DFT results

[HSE06] Cu5Au5Sn2 in P21, 2 + 2 superlattice: V/N = 16.1 Å³/atom
[PBEsol] Mo4C3 in R-3m: V/N = 11.2 Å³/atom
[PBEsol] Ni2AlSi2 in P-3m1: V/N = 12.5 Å³/atom
[r2SCAN] LiCo2Si in Fm-3m: V/N = 9.9 Å³/atom
[MACE-MPA-0 (machine-learned potential)] KZrO3 in C2/m: V/N = 15.2 Å³/atom
[r2SCAN+SOC] AgAuIn4 in P-3m1, 2 + 2 superlattice: V/N = 23.0 Å³/atom
[SevenNet-l3i5 (machine-learned potential)] MgYAu2Zn2 in P-3m1: V/N = 19.7 Å³/atom
[SevenNet-0 (machine-learned potential)] ZnMoO4 in P2/c: V/N = 11.5 Å³/atom [experimental value: ZnMoO4 (P-1): volume 14.27 Å³/atom (diffraction)]
[SevenNet-0 (machine-learned potential)] ZrV2C in Cmcm (remark: doubtful: it relaxed to a cell whose proportions differ from the given one's by over 8%): V/N = 13.4 Å³/atom
[r2SCAN] Ti3Nb in Pmmn: V/N = 17.4 Å³/atom
[r2SCAN] cubic barium zirconate: V/N = 14.9 Å³/atom [experimental value: volume 14.73 Å³/atom (diffraction)]
[HISS] TaSbRh6 in P4/mmm, 1 + 1 superlattice: V/N = 14.4 Å³/atom
[HSE06] Ba2GaNbO6 in Fm-3m: V/N = 13.0 Å³/atom
[CHGNet 0.3.0 (machine-learned potential)] ordered Mg0.5Zn0.5S in P3m1, 1/1 superlattice: V/N = 21.6 Å³/atom
[r2SCAN] VIr2 in C2/m: V/N = 13.8 Å³/atom
[r2SCAN] BSiGeAs in P-4, 2/2 superlattice: V/N = 17.0 Å³/atom